Simulation summary

formula  symmetry  system  experiment  method  remark  result
CsGe₈H  P2₁/m  wavelength: 193  -  HSE06 with independent particles, at long wavelengths  -  long-wavelength refractive index (HSE06-IPA) 3.45; long-wavelength birefringence in the independent-particle approximation with HSE06 bands 0.219
CaTaN₂  R3̄m  -  -  r²SCAN  -  minimum over directions of the r2SCAN phonon-limited resistivity ρ at 300 K 53.63 μΩ·cm; resistivity anisotropy ρ_max/ρ_min (r2SCAN) 1.84; phonon-limited resistivity at 77 K from the Ziman formula (r2SCAN) 10.62 μΩ·cm; temperature coefficient of the phonon-limited resistivity at 300 K in r2SCAN 0.388 % per K; Drude mean free time of electrons at 300 K from the r2SCAN functional 2.7 fs; ħω_p (r²SCAN) 5.35 eV
ZnAl₄ON₄  R3m  temperature: 300, grain: 20  -  Boltzmann equation in r2SCAN  -  r2SCAN BTE lattice thermal conductivity at 300 K, averaged over x, y and z 57.78 W/m·K; κ_lat along the lowest-conductivity axis (T = 300 K, BTE, r²SCAN) 23.98 W/m·K; anisotropy factor κ_lat(max)/κ_lat(min) at T = 300 K from the BTE with the r2SCAN meta-GGA 3.11; r2SCAN BTE mode-averaged phonon linewidth normalized by frequency at 300 K 0.40 %; off-diagonal share of the lattice thermal conductivity at 300 K from r2SCAN Boltzmann transport 1.00 %; κ_L (r2SCAN, T = 300 K, grain size 20 nm) 16.0 W/m·K
Cu₂HgGeSeS₃  Cm  -  -  r²SCAN  -  r2SCAN electron-phonon coupling constant λ at a doping of 0.05 holes per atom 0.16; logarithmic average phonon frequency ω_log at 0.05 holes per atom in r2SCAN 12.2 meV; r2SCAN-based critical temperature for superconductivity in anisotropic theory under p-type doping of 0.05 holes per atom 0.0 K; r2SCAN T_c for p-type doping of 0.05 holes per atom 0.0 K
Ca₅Ga₆O₁₄  Cmc2₁  -  -  r²SCAN  -  mass density 4.13 g/cm^3; formation energy with respect to competing phases 2 meV per atom; cohesive energy per atom 5.28 eV/atom
ZnSn₂Te  R3m  -  -  HSE06  -  V/N 32.6 A^3/atom
Cu₂ZnGeTe₄  Pc  temperature: 600, bands: hse06, carriers: holes, doping: 19  -  strained cells' stresses (r2SCAN)  -  longitudinal modulus C_L as entered in AMSET 89 GPa
LiBeP  P6₃mc  (213̄0) surface plane  -  r2SCAN+rVV10  perhaps lowered by a distortion  specific surface energy 0.87 J m⁻²
ZrNi₂B₂C  I4/mmm  (110) surface plane, non-spin-polarized  -  r²SCAN  -  E_vac − E_F 4.07 eV
SrCaTa₂O₄N₂  P2₁  -  SrCaTa2O4N2 (alloy, I4/mcm): band gap = 2.35 eV (diffuse reflectance)  HSE06  -  theoretical direct band gap 3.13 eV; theoretical fundamental gap including spin–orbit effects 2.80 eV; mass density 7.64 g/cm^3; formation energy with respect to competing phases 19 meV per atom
LiMgGa₂  P4₂/mnm  -  -  r²SCAN  -  width of the hyperbolic energy window 0.00 eV; CIE 1976 a,b chroma 3; L* colour parameter 89; a* 1; CIE b* 3; minimum ħω_p over polarizations 5.64 eV
CdZnInOF5  Pca21  -  -  r2SCAN+rVV10  -  V/N 12.1 A^3/atom
NaLa₂FeO₆  P2₁/c  -  -  r2SCAN+U  -  maximum atomic magnetic moment μ_max 2.69 μB; saturation magnetisation μ_0M_s 0.00 T; energy by which FM order is favored over the best competing order -2 meV per magnetic atom
CuPdO2  Pmmm  -  -  HSE06  -  maximum atomic magnetic moment μ_max 0.68 μB; saturation magnetisation μ_0M_s 0.00 T; energy by which FM order is favored over the best competing order -22 meV per magnetic atom
SrLa₂O₄  Fd3̄m  -  -  fully quasi-harmonic phonons in HSE06 (with r2SCAN's k-mesh correction)  -  directionally averaged coefficient of linear thermal expansion at 300 K from HSE06 within the full quasiharmonic approximation 8.0 ppm/°C
Ta₃VO₈  Cmmm  -  -  r²SCAN  -  shear modulus μ 103 GPa; elastic modulus (E) 269 GPa